Calculations on a neutral iron vacancy (V_Fe) in Fe2Co3 (I4/mmm) (25-atom cell, Fe-rich) with DFT-PBEsol yield a formation energy of 2.0 eV.
With HSE06+D3, we obtain for a freestanding sheet of Cu2SnBr6 (R-3) (3 layers) an electron affinity of 5.1 eV.
With DFT-r2SCAN, we obtain for Hf5ZrZn2O2 (Amm2) a density of 11.68 g/cm³, a mean distance to the nearest neighbour of 2.361 Å, a lattice constant a of 8.770 Å, a lattice constant b of 3.363 Å, a lattice constant c of 11.05 Å and a mean distance from Zr to its 2 nearest neighbours of 2.289 Å.
Calculations on Cs4PdPtTe4 (C2/m) with DFT-r2SCAN yield a calculated band gap of 0.9 eV.
Calculations on a neutral zinc antisite on the platinum site (Zn_Pt) (7-fold site) in Ba3Pt4Zn7 (P-1) (28-atom cell) with BEEF-vdW yield a density of states within about 0.4 eV of the Fermi level of 0.454 states/eV per atom.
With DFT-r2SCAN, we obtain for In3Sn (I4/mmm) a lattice constant a of 4.625 Å, a lattice constant c of 9.919 Å, a density of 7.248 g/cm³, a mean distance to the nearest neighbour of 3.271 Å and a shortest distance between two atoms of 3.271 Å.
Calculations on a neutral gallium antisite on the titanium site (Ga_Ti) (14-fold site) in Ti6Ga2N (P4/mmm) (36-atom cell, from the pure elements) with rev-vdW-DF2 (remark: doubtful: it includes the strain energy of another functional's geometry) yield a formation energy of 2.6 eV.
Calculations on bromine at the chlorine position (Br_Cl) (site 1 of 3) in WCl4 (C2/m) (1 in 24) with DFT-HSE06 yield a calculated gap between filled and empty levels of 1.068 eV.
With DFT-HSE06, we obtain for Be substituting for Al (site 1 of 4) in GaAl4NAs4 (Cm) (3.57% Be) a calculated widest gap near the Fermi level of 1.030 eV and a calculated gap between filled and empty levels of 0.000 eV.
Calculations on the (100) surface of ScCoC2 (P4/nmm) (11.6 Å film) with DFT-PBEsol yield a surface energy of 2.5 J/m².
With DFT-r2SCAN, we obtain for Rb2TiF5 (Immm) a largest spin moment on one atom of 0.904 μB.
In experiments on NpS (Fm-3m), the ordered moment is 0.7 μB (for Np). Calculations on NpS (Fm-3m) with PBEsol+SOC yield a density of states within about 0.2 eV of the Fermi level of 2.609 states/eV per atom, a largest spin moment on one atom of 2.892 μB and a largest orbital moment on one atom, in size of 2.736 μB.